Computed values

crystal, space group, system, method, remark, result, measured
Ge2Al2O5, P-3m1, -, r2SCAN meta-GGA, doubtful: it includes the strain energy of another functional's geometry, enthalpy of formation -1.87 eV atom⁻¹, -
TiCo, Pm-3m, -, GGA-PBEsol, -, B0 181 GPa, bulk modulus = 154 GPa
brookite TiO2, -, -, DFT-LDA, -, cell volume per atom 10.4 Å³/atom, volume = 10.72 Å³/atom (diffraction)
ordered CdSe0.5Te0.5, R3m, -, PET-OMat-S (machine-learned potential), -, cell volume per atom 33.1 Å³/atom, -
ordered AlTe0.5Se0.5, P-6m2, -, DFT-LDA, -, reciprocal of the direction-averaged inverse hole effective mass 0.293 mₑ; arithmetic mean of the Voigt and Reuss shear moduli 17.33 GPa; E_Hill 43.65 GPa; second-order elastic constant C11 83.61 GPa; second-order elastic constant C12 22.88 GPa, -
ordered Zr0.5Hf0.5O2, P2_1, -, GGA-PBEsol, doubtful, reciprocal of the direction-averaged inverse hole effective mass 2.654 mₑ, -
GaInMg3O6, R3m, -, GGA-PBEsol, -, unit-cell parameter a 3.327 Å; unit-cell edge length c 40.64 Å; calculated density 4.520 g/cm³; mean nearest-neighbour distance 1.973 Å; shortest O–neighbor distance in the first coordination shell 1.921 Å; distance from O to its farthest first-shell neighbor 2.198 Å, -
Ge2CTe6, C222, -, r2SCAN meta-GGA, doubtful, mean density of states in a window of roughly ±0.2 eV centred on EF 0.157 states/eV per atom, -
Mg4PbSeTe4, R3m, -, r2SCAN meta-GGA, -, effective mass of electrons 0.74 mₑ, -
cubic Si3N4, -, "+1.6% biaxial strain in the (001) plane, other dimensions held", GGA-PBEsol, -, mean nearest-neighbour distance 1.822 Å; shortest N–neighbor distance in the first coordination shell 1.797 Å; distance from N to its farthest first-shell neighbor 1.905 Å, -
GdRh3B, Pm-3m, +4.5% shear strain between [110] and [001], DFT-LDA, -, computed band gap Eg 0.00 eV, "unstrained GdRh3B (Pm-3m): band gap = 0 eV (metallic, no gap)"
γ-InSe, -, -, r2SCAN+rVV10, -, computed Eg^dir 0.801 eV, smallest direct gap = 1.35 eV (rhombohedral)